Simulation summary

According to HSE06 hybrid DFT, tetragonal La1 Pt1 Si1 Sn2 in I4mm, tetragonal (remark: without LO-TO splitting) has a highest Γ-point phonon frequency of 380 1/cm. According to DFT (PBEsol), monoclinic Ag2 Ga2 S1 Te3 in C2, monoclinic (under 1.5 GPa) (remark: without LO-TO splitting) has a highest Γ-point phonon frequency of 323 1/cm. At the HSE06 hybrid DFT level, RaBaSe2 in R-3m (remark: without LO-TO splitting) shows a highest Γ-point phonon frequency of 134 1/cm. At the HISS+SOC level, orthorhombic I3 Rb2 Tl1 in Immm, orthorhombic ((001)-plane biaxial strain: +1.5%, cell clamped out of plane) (remark: without LO-TO splitting) shows a highest Γ-point phonon frequency of 76 1/cm. According to r2SCAN meta-GGA, In5As2Sb3 in R3m (+0.75% biaxial strain in the (11-20) plane) (remark: without LO-TO splitting) has a highest Γ-point phonon frequency of 206 1/cm. At the PET-OMAD-S (machine-learned potential) level, VIr in Pmma (on the lattice of CrIr) (remark: without LO-TO splitting) shows a highest Γ-point phonon frequency of 300 1/cm. At the DFT (PBEsol) level, tetragonal Rh2 Sn1 Y1 in I4/mmm, tetragonal (shear strain of +3% between the [110] and [001] directions) (remark: without LO-TO splitting) shows a highest Γ-point phonon frequency of 213 1/cm. According to r2SCAN meta-GGA, Rh3NiGa2 in P-3m1 (+1.5% shear strain between [0001] and [11-20]) (remark: without LO-TO splitting) has a highest Γ-point phonon frequency of 244 1/cm. At the r2SCAN meta-GGA level, monoclinic Ge2 Ru1 in C2/m, monoclinic (under 10 GPa) (remark: without LO-TO splitting) shows a highest Γ-point phonon frequency of 362 1/cm. At the r2SCAN meta-GGA level, rhombohedral perovskite potassium niobium oxide (uniaxial strain ε = +1.5% along [11̄00]) (remark: without LO-TO splitting) shows a highest Γ-point phonon frequency of 610 1/cm. In experiments on unstrained KNbO3 (R3m), the highest zone-centre phonon is 600 cm⁻¹ (A1(TO) frequency). At the HISS level, cubic Ag2 In1 Sr1 in F4̄3m, cubic (remark: without LO-TO splitting) shows a highest Γ-point phonon frequency of 152 1/cm. At the PET-OMat-S+D3(BJ) (machine-learned potential) level, alpha-CO in P213 (at 1 GPa) (remark: without LO-TO splitting) shows a highest Γ-point phonon frequency of 2140 1/cm. Experiment gives CO (P213) at ambient pressure a highest zone-centre phonon of 2139 cm⁻¹ (Raman scattering). According to SevenNet-0 (machine-learned potential), orthorhombic Al1 Ga2 N4 Y1 in Pmm2, orthorhombic (remark: without LO-TO splitting) has a highest Γ-point phonon frequency of 685 1/cm. At the PET-OMAD-S (machine-learned potential) level, hexagonal B6 Mo1 V2 in P6/mmm, hexagonal (remark: without LO-TO splitting) shows a highest Γ-point phonon frequency of 979 1/cm. At the DFT-LDA level, cubic Ni1 Sc1 in Pm3̄m, cubic (remark: without LO-TO splitting) shows a highest Γ-point phonon frequency of 203 1/cm. At the rVV10 level, rock-salt mercuric sulfide (remark: without LO-TO splitting) shows a highest Γ-point phonon frequency of 126 1/cm. In the lab, HgS (cinnabar, P3121) shows a highest zone-centre phonon of 347.6 cm⁻¹ (powder, Raman spectroscopy).